| formula | space group | system | functional | remark | result | measured |
|---|---|---|---|---|---|---|
| CaSc2ZrO6 | R3 | +2.4% shear deformation between [11-20] and [0001] | GGA-PBEsol | without LO-TO splitting | ω_max(Γ) 652 cm⁻¹ | - |
| Y2ZrO5 | Cmcm | - | r²SCAN | - | atomic volume 14.1 Å³ per atom | - |
| Fe2Co | Cmmm | - | GGA-PBEsol | - | atomic volume 11.0 Å³ per atom | - |
| B2 LuZn | Pm-3m | - | r²SCAN | - | atomic volume 20.7 Å³ per atom | volume = 21.27 Å³/atom (diffraction) |
| MnSi2 | P6222 | - | r²SCAN | - | ΔHf -0.14 eV per atom | - |
| Ru3Si | P4/mmm | - | HSE | - | calculated VBM–CBM gap 0.00 eV | - |
| CuAl3P2S2 | P-4m2 | - | PET-OMat-S (machine-learned potential) | - | stiffness matrix element C44 51.04 GPa; isotropic Poisson ratio (VRH) 0.289; longitudinal wave velocity of the polycrystalline aggregate 6.871 km/s; vt (polycrystal) 3.743 km/s; ΘD (elastic) 459.7 K | - |
| ordered CaSe0.75Te0.25 | I4/mmm | - | HSE | - | calculated minimum direct energy gap 2.798 eV | - |
| Ti3Co4Zn | R-3m | - | r²SCAN | without LO-TO splitting | ω_max(Γ) 301 cm⁻¹ | - |
| Ru2RhCo | P2/m | - | SevenNet-l3i5 (machine-learned potential) | - | atomic volume 13.3 Å³ per atom | - |
| In2Ga2N3Sb | Pm | - | GGA-PBEsol | - | ΘD (elastic) 312.3 K | - |
| Y2AlSi2 | Immm | +1% biaxial strain in the (001) plane | GGA-PBEsol | - | electronic density of states near the Fermi level (within about 0.2 eV) 0.497 states/eV per atom; energy relative to the unstrained structure 2.210 meV per atom; direction-averaged in-plane stress σip (positive for tension) 1.774 GPa | - |
| InAl2BAs4 | Amm2 | - | LAK | - | mh* (harmonic average over directions) 0.217 m₀ | - |
| B5N2P2As | I-4m2 | -1% uniaxial strain along [001] | GGA-PBEsol | - | softest optical mode frequency at q = 0 (negative if unstable) 168.6 cm⁻¹ | - |
| LaIr2GeSi | I4mm | - | HSE12s | - | electronic density of states near the Fermi level (within about 0.2 eV) 0.256 states/eV per atom | - |
| YGaAl2N4 | Pmm2 | under uniaxial strain of +2.4% in the [010] direction | GGA-PBEsol | - | energy relative to the unstrained structure 2.355 meV per atom; uniaxial stress (tension positive) 2.465 GPa | - |
| CsZnSb | P-6m2 | - | r²SCAN | - | mh* (harmonic average over directions) 0.135 m₀ | - |
| NaBaHgBi | F-43m | - | GGA-PBEsol | - | bulk modulus B 28 GPa | - |
| Ti3InC | Cmmm | on the lattice of Ti3InN | HSEsol+SOC | - | electronic density of states near the Fermi level (within about 0.2 eV) 0.368 states/eV per atom | - |
| Ni2AuCd | P4/mmm | - | HSE | - | calculated VBM–CBM gap 0.00 eV | - |
| VAu3 | P4/mmm | - | GGA-PBEsol | not the ground state; doubtful | direction-averaged resistivity scaling figure of merit (ρ0λ) 8.115 10⁻¹⁶ Ω m²; (ρλ)_ab 6.851 10⁻¹⁶ Ω m²; c-axis resistivity scaling figure of merit (ρ0λ) 12.86 10⁻¹⁶ Ω m²; isotropic Poisson ratio (VRH) 0.386; longitudinal wave velocity of the polycrystalline aggregate 3.821 km/s; vt (polycrystal) 1.649 km/s | - |
| Ga2BP3 | P3m1 | - | PBEsol on HSE06 bands with spin–orbit coupling | - | mobility of holes parallel to the basal plane at T = 300 K 601.9 cm2/V·s; hole mobility along the c axis at 300 K 219.2 cm2/V·s; hole mobility along the stress direction at 300 K 219.2 cm2/V·s; average μh normal to the stress axis at 300 K 601.9 cm2/V·s | - |
| GeSn2 | P3m1 | - | r²SCAN | - | softest optical mode frequency at q = 0 (negative if unstable) 27.00 cm⁻¹ | - |
| Ga3Al4P6Sb | R3m | - | r²SCAN | - | softest optical mode frequency at q = 0 (negative if unstable) 38.46 cm⁻¹; mean κ_lat (T = 300 K) 30.38 W/m·K; in-plane (⊥ c) lattice thermal conductivity at 300 K 38.33 W/m·K; lattice thermal conductivity in the c direction at 300 K 14.48 W/m·K; mean phonon thermal conductivity κph at 300 K, excluding phonon-isotope scattering 31.02 W/m·K | - |
| Mg2Cd2Hg2TeS5 | C2 | - | HSE | - | calculated VBM–CBM gap 1.61 eV | - |
| gamma-CuBr | F-43m | - | HSE | without LO-TO splitting | ω_max(Γ) 125 cm⁻¹ | highest zone-centre phonon = 135 cm⁻¹ (77 K, inelastic neutron scattering) |
| TiCrRu5Ir | Amm2 | at p = 4 GPa | PBEsol+DMFT | - | largest screened d-shell local moment in the paramagnetic phase 0.263 μ_B; maximum instantaneous local moment of a d shell 2.071 μ_B; quasiparticle mass renormalization 1.210 | - |
| ScInCl4Br2 | C2 | - | MS0 | doubtful: it includes the strain energy of another functional's geometry | mixing energy relative to ScCl2Br and InCl2Br in the C2/m structure 8.513 meV per atom | - |
| CrB-type TaB | - | +4.5% shear deformation between [100] and [010] | HSE | - | electronic density of states near the Fermi level (within about 0.2 eV) 0.181 states/eV per atom; mean magnitude of the group velocity on the Fermi surface 7.404 10⁵ m/s; energy relative to the unstrained structure 18.09 meV per atom; τ 11.58 GPa | - |
| Mo4Ag | I4/m | - | r2SCAN+SOC | - | electronic density of states near the Fermi level (within about 0.2 eV) 0.894 states/eV per atom | - |
| CuO | P42/mmc | under uniaxial strain of -0.8% in the [100] direction | r²SCAN | - | atomic volume 10.7 Å³ per atom | unstrained CuO (C2/c): volume = 10.13 Å³/atom (diffraction) |
| Mg2Cd5S7 | R3m | - | MACE-MPA-0+D3(BJ) (machine-learned potential) | - | atomic volume 24.4 Å³ per atom | - |